First-principles data

Calculations on tetragonal WSiSe (P4/nmm, No. 129) with PET-MAD-S 1.6 (machine-learned potential) (remark: doubtful: it includes the strain energy of another functional's geometry) yield a heat of formation of -0.15 eV/atom.
Calculations on monoclinic Fe2Mg2Ge2N (C2/m, No. 12) (+1.5% biaxial strain in the (010) plane) with DFT (r2SCAN) yield a maximum first-shell N–neighbour separation r_max of 1.727 Å and a lattice strain perpendicular to the (010) planes of -2.146 %.
Calculations on cubic Rh3NiTa12 (Fm-3, No. 202) with DFT-PBEsol yield a volume of 16.5 Å³ per atom.
Calculations on monoclinic CrTi2Zr2N5 (Cm, No. 8) (spins parallel) with DFT (r2SCAN) yield a largest single-site spin moment (m_max) of 2.305 Bohr magnetons.
With DFT-PBEsol, we obtain for rhombohedral Al3SbO7 (R3m, No. 160) a CBM effective mass of 0.47 m₀.
With DFT (LDA), we obtain for triclinic C16H4Cl4N4 (P-1, No. 2) (at 6 GPa) a CBM effective mass of 1.08 m₀.
With MACE-MPA-0 (machine-learned potential), we obtain for orthorhombic PtAgCu4Co2 (Pmm2, No. 25) a volume of 13.1 Å³ per atom.
With r2SCAN+D3(BJ), we obtain for triclinic C4H5BrClN3 (P-1, No. 2) (remark: doubtful) a CBM effective mass of 3.90 m₀.
With hybrid DFT (HSE06), we obtain for hexagonal Al3NiPdPtZr3 (P-62c, No. 190) (remark: doubtful: it includes the strain energy of another functional's geometry) a relative energy vs. P-6 ordering of -3.978 meV atom⁻¹.
With HSE12s, we obtain for Co2B (I4/mcm) (+1% uniaxial strain along [110], other dimensions held) (remark: doubtful: it relaxed to a cell whose proportions differ from the given one's by over 8%) a mean density of states in a window of roughly ±0.2 eV centred on E_F of 0.292 states/eV per atom, a near-E_F spin polarization of -55.05 %, a largest single-site spin moment (m_max) of 2.339 Bohr magnetons, an E_strained − E_unstrained of 73.81 meV atom⁻¹ and an axial stress under uniaxial loading (tensile positive) of -7.248 GPa. When unstrained Co2B (tetragonal CuAl2-type, I4/mcm) is measured, the ordered moment is 0.8 μB (for Co).
Calculations on tetragonal YOI (P4/nmm, No. 129) (on the lattice of PuOI) with rVV10 yield a nearest-neighbor distance averaged over all atoms of 2.669 Å and a ⟨d_NN⟩ (Y site, 4-fold coordination) of 2.284 Å.
Calculations on monoclinic Re3TaS5Te3 (Pm, No. 6) with HSE06+D3(BJ) yield a calculated bandgap energy of 0.00 eV.
Calculations on cubic AgBC4N4 (P-43m, No. 215) (-0.8% uniaxial strain along [001]) with DFT-PBEsol yield a volume of 18.4 Å³ per atom.
Calculations on tetragonal IrErSi3 (I4mm, No. 107) (+1.6% uniaxial strain along [001]) with PBEsol+SOC yield a net magnetic moment μ of 0.48 μ_B/atom.
With r2SCAN+D3(BJ), we obtain for monoclinic C12Cl8N4S2 (C2/m, No. 12) a heat of formation of 0.23 eV/atom.
With hybrid DFT (HSE06), we obtain for cubic Pd5La (F-43m, No. 216) a heat of formation of -0.65 eV/atom.
Calculations on CdBi2O4 (C2/m) with MACE-MPA-0 (machine-learned potential) yield a heat of formation of -1.23 eV/atom.
With hybrid DFT (HSE06), we obtain for trigonal CdIn6Sr2 (P-3m1, No. 164) a volume of 28.3 Å³ per atom.
With WC, we obtain for triclinic AuAgBaSiTe3Se (P1, No. 1) a hole effective mass m_h* harmonically averaged over directions of 0.318 m₀.
Calculations on HfS2 (P-3m1) (on the lattice of HfSe2) with r2SCAN+rVV10 yield a calculated lowest direct bandgap of 2.296 eV.
With DFT-PBEsol, we obtain for triclinic W5MoSrS8 (P1, No. 1) (at 5 GPa) a mean density of states in a window of roughly ±0.4 eV centred on E_F of 0.461 states/eV per atom.
With SOGGA11, we obtain for orthorhombic Cs2SeS2 (Cmc21, No. 36) (remark: doubtful: it relaxed to a cell whose proportions differ from the given one's by over 8%) a volume of 52.5 Å³ per atom.
With BLYP, we obtain for cubic Rh2VMg (Fm-3m, No. 225) a volume of 15.0 Å³ per atom.
Calculations on hexagonal BS (P63/mmc, No. 194) with RPA@r2SCAN yield a heat of formation of 0.83 eV/atom.